- PbTl$_{2}$NiO$_{6}$ [C2, #5], neutral vacancy on the thallium sublattice, 30-atom cell: PBEsol+DMFT largest long-lived d-shell local moment in the paramagnetic state 1.083 Bohr magnetons, largest unscreened (instantaneous) d-shell local moment 1.383 Bohr magnetons
- LiSi$_{2}$As$_{3}$ [Imm2, #44]: PBEsol volume 21.3 Å³/atom
- Zn$_{5}$Mg$_{2}$Te$_{7}$ [Imm2, #44]: r²SCAN calculated largest E$_{g}$ near the Fermi energy 2.040 eV, calculated HOMO-LUMO gap 2.040 eV
- CuNi$_{2}$Ti [P4/mmm, #123]: r²SCAN formation energy from the elements -0.28 eV atom⁻¹
- Nb$_{2}$MnS$_{6}$ [C2/m, #12], nanosheet, 2 layers: LDA (remark: not the ground state) magnetic moment 0.33 μB per atom
- magnesium orthosilicate [Cmc2$_{1}$, #36], molybdenum at the silicon position, 1 in 6: HSE06 calculated largest E$_{g}$ near the Fermi energy 2.063 eV, calculated HOMO-LUMO gap 2.063 eV, total spin magnetic moment of the cell 2 Bohr magnetons; vs lab value: undoped Mg2SiO4 (Pnma): optical gap = 8.4 eV (optical absorption and reflectivity)
- Hf$_{4}$O [Pm$\bar{3}$m, #221], neutral oxygen self-interstitial, 40-atom cell: vdW-DF3-opt1 N(E) within ~0.4 eV of E$_{F}$ 0.710 states/eV per atom
- ordered W$_{0.5}$Mo$_{0.5}$S$_{1.5}$Te$_{0.5}$ [Pm, #6], nanosheet, 1 layer: TASK (remark: doubtful) E$_{vac}$ − E$_{VBM}$ 4.86 eV
- AgAuMn [I4mm, #107]: r2SCAN+rVV10 volume 16.4 Å³/atom
- Mo$_{3}$V$_{2}$Nb$_{4}$(10$\bar{1}$0) slab [P$\bar{3}$m1, #164], 3.9 Å film: HISS calculated E$_{g}$ 0.00 eV
- SnV$_{2}$O$_{6}$(11$\bar{2}$0) slab [P$\bar{3}$1m, #162], 9.7 Å film: r²SCAN (remark: doubtful: the run may have ended in a false, metastable or unconverged electronic or spin state) calculated E$_{g}$ 0.28 eV
- SrPdMnGe2 [I-4m2]: PET-OMat-S (machine-learned potential) volume 19.1 Å³/atom
- VNb$_{2}$Hf$_{2}$C$_{5}$ [R$\bar{3}$m, #166]: r2SCAN+D3(BJ) N(E) within ~0.4 eV of E$_{F}$ 0.303 states/eV per atom
- Al$_{3}$NiCo$_{3}$ [R3m, #160], ruthenium at the cobalt position (site 1 of 3), 16.7% Ru: PBEsol+DMFT largest long-lived d-shell local moment in the paramagnetic state 0.773 Bohr magnetons, largest unscreened (instantaneous) d-shell local moment 1.567 Bohr magnetons
- SnPd$_{2}$Y(10$\bar{1}$0) slab [P6$_{3}$/mmc, #194], 3.9 Å film: PBEsol+DMFT largest long-lived d-shell local moment in the paramagnetic state 0.012 Bohr magnetons, largest unscreened (instantaneous) d-shell local moment 0.688 Bohr magnetons, quasiparticle mass enhancement factor m*/m$_{b}$ 1.013
- HfV6Ge6 [P6/mmm], (10-11) surface, 11.7 Å film: r²SCAN mean nearest-neighbor separation 2.552 Å, slab thickness between the outermost nuclei 10.54 Å, shortest nearest-neighbor distance 2.336 Å
- 1T-PtSe2 [P-3m1], Cd substituting for Pt, 1 in 9: r2SCAN+rVV10 N(E) within ~0.4 eV of E$_{F}$ 0.246 states/eV per atom
- BiScSe(110) slab [P4/nmm, #129], 10.8 Å film: HSE06 N(E) within ~0.2 eV of E$_{F}$ 0.390 states/eV per atom
- Mn$_{2}$CdBr$_{6}$ [C2/m, #12]: PBEsol+DMFT largest long-lived d-shell local moment in the paramagnetic state 4.872 Bohr magnetons, largest unscreened (instantaneous) d-shell local moment 4.885 Bohr magnetons
- Cs2CaZn2Se3S [Cm]: PET-OMAD-S+D3(BJ) (machine-learned potential) polycrystalline transverse sound velocity 2.070 km/s, Debye temperature Θ$_{D}$ from the average sound velocity 230.2 K
- La4Cu3S4O4 [Fmm2], neutral O vacancy (site 2 of 2), 30-atom cell: HSE06 N(E) within ~0.4 eV of E$_{F}$ 0.000 states/eV per atom
- Sc$_{2}$YN$_{3}$(100) slab [P2$_{1}$/m, #11], 11.3 Å film: PBEsol E$_{vac}$ − E$_{VBM}$ 3.15 eV
- Sr$_{2}$SiCN$_{4}$ [C2/m, #12], boron at the silicon position, 1 in 4: r²SCAN a-axis length 11.08 Å, cell length b 3.978 Å, unit-cell edge length c 6.821 Å, ⟨d⟩ from the doped site to its 2 NNs 1.334 Å, ΔV$_{atom}$/V$_{atom}$ -0.139 %
- CrNbTe$_{5}$ [P2$_{1}$/m, #11]: r²SCAN (remark: doubtful: it includes the strain energy of another functional's geometry) formation energy from the elements -0.40 eV atom⁻¹
- CuAuNi$_{2}$(100) slab [I$\bar{4}$m2, #119], 5.5 Å film: LDA work function φ 4.97 eV
- mcbirneyite (copper(II) orthovanadate): LDA+U maximum site-projected spin moment 0.674 Bohr magnetons
- Sn$_{2}$Li$_{2}$Se$_{3}$ [P$\bar{1}$, #2]: HSE06 calculated largest E$_{g}$ near the Fermi energy 0.688 eV, calculated HOMO-LUMO gap 0.688 eV
- ordered MgAs$_{0.75}$P$_{1.25}$ [P1, #1]: GLLB-SC electron effective mass m* 0.52 mₑ
- NiPt$_{4}$Co$_{3}$(100) slab [I4/mmm, #139], 3.8 Å film: r²SCAN surface energy γ 2.20 J/m²
- ikunolite (Bi$_{4}$S$_{3}$), tellurium at the sulfur position (6-fold site), 1 in 12: r2SCAN+D3(BJ) N(E) within ~0.4 eV of E$_{F}$ 0.179 states/eV per atom
- Ti4TaN4 [I4/m]: WC N(E) within ~0.2 eV of E$_{F}$ 0.430 states/eV per atom
- ordered In$_{0.5}$Al$_{0.5}$Se(010) slab [Cc, #9], 8.7 Å film: HISS calculated E$_{g}$ 2.83 eV